{"formula": "monoclinic Sn3PtS7Se", "sg": "Cm, no. 8", "xc": "HSE12s", "calculated widest gap near the Fermi level [eV]": 1.744, "calculated gap between filled and empty levels [eV]": 1.744}
{"formula": "orthorhombic BTO", "sg": "Amm2, no. 38", "case": "point defect Cr(Ti), site fraction 1/8", "xc": "B3LYP", "remark": "doubtful: the cell isn't fully relaxed", "calculated widest gap near the Fermi level [eV]": 2.875, "calculated gap between filled and empty levels [eV]": 2.875, "net spin moment of the cell [μB]": 2, "largest spin moment on one atom [μB]": 1.672, "experiment": "undoped BaTiO3 (tetragonal, P4mm): band gap 3.2 eV (approximate)"}
{"formula": "monoclinic VSbO5", "sg": "C2/c, no. 15", "case": "neutral point defect Vac(V), 28 atoms/cell", "xc": "HSE06", "calculated widest gap near the Fermi level [eV]": 3.072, "calculated gap between filled and empty levels [eV]": 3.072, "net spin moment of the cell [μB]": 3, "largest spin moment on one atom [μB]": 0.848}
{"formula": "LiNbO3-type magnesium titanate", "xc": "GW (G0W0@r²SCAN)", "calculated widest gap near the Fermi level [eV]": 5.702, "calculated gap between filled and empty levels [eV]": 5.702, "experiment": "MgTiO3 (geikielite, R-3): band gap 3.7 eV"}
{"formula": "rhombohedral LiSc2BiO6", "sg": "R3, no. 146", "xc": "optB86b-vdW", "calculated widest gap near the Fermi level [eV]": 2.294, "calculated gap between filled and empty levels [eV]": 2.294}
{"formula": "low cristobalite (silica)", "case": "point defect Se(Si), site fraction 1/8", "xc": "SCAN0", "calculated widest gap near the Fermi level [eV]": 6.349, "calculated gap between filled and empty levels [eV]": 6.349, "experiment": "undoped SiO2 (phase not stated): band gap 9.0 eV (300 K)"}
{"formula": "rhombohedral K2TlGaF6", "sg": "R-3, no. 148", "xc": "r²SCAN+rVV10", "calculated widest gap near the Fermi level [eV]": 4.991, "calculated gap between filled and empty levels [eV]": 4.991}
{"formula": "monoclinic PbSnSSe", "sg": "P21/m, no. 11", "case": "neutral point defect S(Pb), 32 atoms/cell", "xc": "HSE06", "calculated widest gap near the Fermi level [eV]": 0.717, "calculated gap between filled and empty levels [eV]": 0.026}
{"formula": "monoclinic CdHg3Zn2Te6", "sg": "Pm, no. 6", "case": "point defect Se(Te) (site 3 of 6), site fraction 1/12", "xc": "evGW@r²SCAN", "calculated widest gap near the Fermi level [eV]": 0.550, "calculated gap between filled and empty levels [eV]": 0.550}
{"formula": "Sr5CaO6", "sg": "C2/m", "case": "Y substituting for Sr (site 2 of 3), 20% Y", "xc": "LDA", "calculated widest gap near the Fermi level [eV]": 3.130, "calculated gap between filled and empty levels [eV]": 0.000}
{"formula": "orthorhombic Fe4OF7", "sg": "Imm2, no. 44", "case": "point defect Ru(Fe) (site 1 of 3), site fraction 1/12", "xc": "HSE06", "calculated widest gap near the Fermi level [eV]": 0.797, "calculated gap between filled and empty levels [eV]": 0.797, "net spin moment of the cell [μB]": 7, "largest spin moment on one atom [μB]": 3.835}
{"formula": "rhombohedral Ca2SbAt", "sg": "R-3m, no. 166", "xc": "sX-LDA", "remark": "doubtful: the step to a band edge, which was taken from another method's bands, may not hold here", "calculated widest gap near the Fermi level [eV]": 1.245, "calculated gap between filled and empty levels [eV]": 1.245}
{"formula": "SnS2", "sg": "I-42d", "case": "Bi substituting for Sn, 1 in 10", "xc": "GW (G0W0@r²SCAN)", "calculated widest gap near the Fermi level [eV]": 1.306, "calculated gap between filled and empty levels [eV]": 1.238, "experiment": "undoped SnS2 (phase not stated): band gap 2.18 eV (bulk)"}
{"formula": "orthorhombic Na2FeSe2", "sg": "Ibam, no. 72", "case": "neutral point defect Fe(i), 30 atoms/cell", "xc": "LAK", "remark": "not the ground state; doubtful: the cells may differ in a second way, such as a distortion that only some of them made, so their differences needn't come from the stated change", "calculated widest gap near the Fermi level [eV]": 0.445, "calculated gap between filled and empty levels [eV]": 0.445}
{"formula": "hexagonal BeY3CrS7", "sg": "P63, no. 173", "case": "neutral point defect Cu(i), 24 atoms/cell", "xc": "SCAN0", "remark": "not the ground state; doubtful: the moment doesn't fit the electron count, so bands are partly filled on this k-mesh", "calculated widest gap near the Fermi level [eV]": 1.369, "calculated gap between filled and empty levels [eV]": 0.000, "net spin moment of the cell [μB]": 6, "largest spin moment on one atom [μB]": 3.023}
{"formula": "triclinic tellurium tetraiodide", "sg": "P-1, no. 2", "xc": "B3LYP", "calculated widest gap near the Fermi level [eV]": 2.155, "calculated gap between filled and empty levels [eV]": 2.155}
{"formula": "tetragonal silver mercury iodide", "sg": "I-42m, no. 121", "xc": "RS-DDH", "calculated widest gap near the Fermi level [eV]": 2.795, "calculated gap between filled and empty levels [eV]": 2.795, "experiment": "Ag2HgI4 (I-4): band gap 2.45 eV (nanostructure, diffuse reflectance)"}
{"formula": "Mg2Zn3S2Te3", "sg": "Cm", "xc": "GLLB-SC", "calculated widest gap near the Fermi level [eV]": 1.449, "calculated gap between filled and empty levels [eV]": 1.449}
{"formula": "X2-scandium oxyorthosilicate", "sg": "C2/c, no. 15", "case": "neutral point defect Si(i), 32 atoms/cell", "xc": "r2SCAN", "calculated widest gap near the Fermi level [eV]": 1.746, "calculated gap between filled and empty levels [eV]": 1.592}
{"formula": "monoclinic ScInGaN3", "sg": "C2, no. 5", "case": "neutral point defect V(Sc) (site 2 of 2), 48 atoms/cell", "xc": "HSE06", "calculated widest gap near the Fermi level [eV]": 2.983, "calculated gap between filled and empty levels [eV]": 0.000}
{"formula": "YTlP2Se6", "sg": "P21", "xc": "B3LYP", "calculated widest gap near the Fermi level [eV]": 2.667, "calculated gap between filled and empty levels [eV]": 2.667}
{"formula": "tetragonal In2GaAsSb2", "sg": "I-4m2, no. 119", "case": "point defect Al(In), site fraction 1/10", "xc": "HSE06", "calculated widest gap near the Fermi level [eV]": 0.282, "calculated gap between filled and empty levels [eV]": 0.282}
{"formula": "trigonal In5GaP2As4", "sg": "P3m1, no. 156", "case": "neutral point defect As(P) (next to 3 Ga and 1 In), 48 atoms/cell", "xc": "LC-ωPBE", "calculated widest gap near the Fermi level [eV]": 4.769, "calculated gap between filled and empty levels [eV]": 4.769}
{"formula": "La2YLuO6", "sg": "P21/c", "case": "Sr substituting for La, 1 in 8", "xc": "PBEsol", "calculated widest gap near the Fermi level [eV]": 4.280, "calculated gap between filled and empty levels [eV]": 0.000}
{"formula": "monoclinic HfZrSn2S8", "sg": "C2/m, no. 12", "xc": "HSE06", "calculated widest gap near the Fermi level [eV]": 1.184, "calculated gap between filled and empty levels [eV]": 1.184}
{"formula": "rhombohedral KNa2Cu3P2", "sg": "R-3m, no. 166", "case": "point defect Pd(Cu), site fraction 1/12", "xc": "HSE06", "calculated widest gap near the Fermi level [eV]": 0.842, "calculated gap between filled and empty levels [eV]": 0.000}
{"formula": "monoclinic Cd8Se5Te3", "sg": "Pm, no. 6", "xc": "PBE0-1/3+SOC", "calculated widest gap near the Fermi level [eV]": 2.120, "calculated gap between filled and empty levels [eV]": 2.120}
{"formula": "rhombohedral Y2NiZnO6", "sg": "R-3, no. 148", "case": "point defect Al(Zn), site fraction 1/4", "xc": "r2SCAN", "calculated widest gap near the Fermi level [eV]": 0.933, "calculated gap between filled and empty levels [eV]": 0.000}
{"formula": "Mg2SiO4", "sg": "Cmc21", "case": "Ga substituting for Mg (6-fold site), 1 in 12", "xc": "HSE12", "calculated widest gap near the Fermi level [eV]": 4.254, "calculated gap between filled and empty levels [eV]": 1.556, "net spin moment of the cell [μB]": 1, "largest spin moment on one atom [μB]": 0.241, "experiment": "undoped Mg2SiO4 (forsterite, Pnma): band gap 8.7 eV (300 K, normal-incidence specular reflectance)"}
{"formula": "ilmenite-type ZnSnO3", "sg": "R-3", "case": "Cd substituting for Sn, 1 in 8", "xc": "PBEsol", "calculated widest gap near the Fermi level [eV]": 1.152, "calculated gap between filled and empty levels [eV]": 0.113, "experiment": "undoped ZnSnO3 (R-3): band gap 3.7 eV (powder, optical absorption)"}
{"formula": "wurtzite-stannite Cu2CdSiS4", "case": "point defect Hf(Cu), site fraction 1/8", "xc": "SOGGA11", "calculated widest gap near the Fermi level [eV]": 0.512, "calculated gap between filled and empty levels [eV]": 0.000, "experiment": "undoped Cu2CdSiS4 (wurtz-stannite, Pmn21): band gap 2.45 eV (300 K, indirect)"}
{"formula": "monoclinic Sc3AlN4", "sg": "P2/m, no. 10", "xc": "HSE06", "calculated widest gap near the Fermi level [eV]": 1.271, "calculated gap between filled and empty levels [eV]": 1.271}